DFT results

Calculations on rhombohedral ordered LiTa0.5Nb0.5O3 (R3, No. 146) with PBEsol yield a shear modulus (Hill average) of 79.28 GPa, a Young's modulus (Hill average) of 195.9 GPa, a highest zone-centre vibration of the computed cell of 890.7 cm⁻¹, an energy of mixing from LiNbO3 and LiTaO3 in the R3c structure of 1.799 meV/atom, a Poisson's ratio (Hill average) of 0.236 and a longitudinal speed of sound in a polycrystal of 6.149 km/s.
With GLLB-SC, we obtain for CuAu-ordered GaAlAs2 (P-4m2) (at 2 GPa) a computed smallest direct gap of 2.006 eV.
Calculations on HfTiGe2O8 (Cmm2) (on the lattice of HfSnGe2O8) with PBEsol yield a computed band gap of 1.61 eV.
With PBEsol, we obtain for weberite-type La3TaO7 (under uniaxial strain of +0.5% in the [100] direction) a lowest optical phonon at the zone centre (negative if imaginary) of -30.70 cm⁻¹, a mean electronic relative permittivity of 4.920 and a long-wavelength refractive index (mean over directions) of 2.218.
Calculations on rhombohedral Ga4Al3As7 (R3m, No. 160) with PET-OMAD-S (machine-learned potential) yield a shear modulus (Hill average) of 36.95 GPa, a Young's modulus (Hill average) of 93.25 GPa, a Poisson's ratio (Hill average) of 0.262, a Vickers hardness (empirical estimate) of 5.580 GPa, a longitudinal speed of sound in a polycrystal of 4.989 km/s and a transverse speed of sound in a polycrystal of 2.834 km/s.
With r²SCAN-L, we obtain for Ta3MoSnP3 (Amm2) (on the lattice of Ta3MoAsP3) a computed band gap of 0.00 eV.
Calculations on tetragonal ordered TlAl0.5Ga0.5S2 (I-42m, No. 121) with r2SCAN (remark: without LO-TO splitting) yield a top optical phonon of 463 cm-1.
With SCAN, we obtain for rhombohedral Ta2B (R3m, No. 160) a density of states within about 0.2 eV of the Fermi level of 0.589 states/eV per atom.
With r²SCAN+rVV10, we obtain for monoclinic ordered Sn0.5Ge0.5Se0.5Te0.5 (P21/m, No. 11) (under uniaxial strain of +2% in the [010] direction) a computed smallest direct gap of 0.652 eV.
With r²SCANh, we obtain for tetragonal RbCdP (P4/nmm, No. 129) a computed band gap of 1.38 eV.
With LDA, we obtain for ZrAuAl (F-43m) (remark: without LO-TO splitting) a top optical phonon of 264 cm-1.
With PET-MAD-S 1.6 (machine-learned potential), we obtain for Cs2PbF6 (P-3m1) (remark: without LO-TO splitting) a top optical phonon of 502 cm-1.
Calculations on orthorhombic Pd4Au (Immm, No. 71) (+1% (010) biaxial strain) with PBEsol yield a density of states within about 0.2 eV of the Fermi level of 1.805 states/eV per atom, an energy relative to the unstrained cell of 1.036 meV/atom and a mean in-plane stress, positive in tension of 0.987 GPa.
Calculations on rhombohedral Li3TaSSe3 (R3m, No. 160) with rSCAN (remark: doubtful: it includes the strain energy of another functional's geometry) yield an energy of formation of -1.23 eV/atom.
Calculations on AlBAsSb (Pmm2) (+3% uniaxial strain along [001]) with BEEF-vdW yield a volume of 21.7 Å³/atom.
Calculations on MgZrN2 (R-3m) (at 5 GPa) with PBEsol yield a static permittivity of 43.1.
With r2SCAN, we obtain for tetragonal Au2CdGeTe4 (I-42m, No. 121) (in the unit cell of Au2CdSiTe4) a mean distance to the nearest neighbour of 2.676 Å and a mean distance from the Ge site to its 4 nearest neighbours of 2.631 Å.
With HSE12s, we obtain for tetragonal BaTi2Ir2 (I4/mmm, No. 139) a computed band gap of 0.00 eV.
Calculations on rhombohedral W2CSe2 (R-3m, No. 166) with rVV10 (remark: without LO-TO splitting) yield a top optical phonon of 616 cm-1.
With MACE-MPA-0+D3(BJ) (machine-learned potential), we obtain for trigonal Sr3CaTa2O9 (P-3m1, No. 164) a volume of 14.2 Å³/atom.
Calculations on tetragonal TiCoSi (P4/nmm, No. 129) (at 10 GPa) with r2SCAN yield a change in volume of -4.789 %.
With HSEsol, we obtain for PbSnS3 (C2/m) a mean electron mass of 0.31 m_e.
Calculations on trigonal CaMn2P2 (P-3m1, No. 164) with r2SCAN yield a density of states within about 0.2 eV of the Fermi level of 0.627 states/eV per atom, a spin polarisation near the Fermi level of -15.79 % and a largest spin moment on one atom of 2.979 μB. In experiments on it, the ordered moment is 4.2 μB (for Mn, give or take 0.5, at a low temperature, by neutron diffraction, on a single crystal).
Calculations on tetragonal BaP2 (I41/amd, No. 141) with AM05 yield a volume of 24.0 Å³/atom.